{"compound": "SrTa4O11", "space_group": "P6322", "system": "at 4 GPa", "method": "PET-OMat-S (machine-learned potential)", "average volume per atom [Å3/atom]": 13.2, "expt.": "SrTa4O11 (P6322) at ambient pressure: volume 13.05 Å³/atom (295 K, diffraction)"}
{"compound": "HfMn3Ga8", "space_group": "P3m1", "method": "DFT (r2SCAN)", "average volume per atom [Å3/atom]": 16.2}
{"compound": "half-Heusler TiPtGe", "space_group": "F-43m", "method": "MS2", "average volume per atom [Å3/atom]": 17.4}
{"compound": "Sr2UNiO6", "space_group": "No. 225", "method": "DFT-PBEsol", "average volume per atom [Å3/atom]": 13.3}
{"compound": "C9H5F3MoO3", "space_group": "No. 1", "method": "HSE06+D3(BJ)", "average volume per atom [Å3/atom]": 12.1, "expt.": "volume 12.06 Å³/atom (123 K, diffraction)"}
{"compound": "MgCd6ZnS8", "space_group": "No. 111", "method": "DFT (r2SCAN)", "average volume per atom [Å3/atom]": 24.3}
{"compound": "Pd4Ag3Al", "space_group": "No. 139", "method": "DFT-PBEsol", "average volume per atom [Å3/atom]": 15.2}
{"compound": "NiGe", "space_group": "No. 12", "system": "(001) biaxial strain, ε = +1.5%", "method": "DFT-PBEsol", "average volume per atom [Å3/atom]": 13.4, "expt.": "unstrained NiGe (Pnma): volume 13.40 Å³/atom (diffraction)"}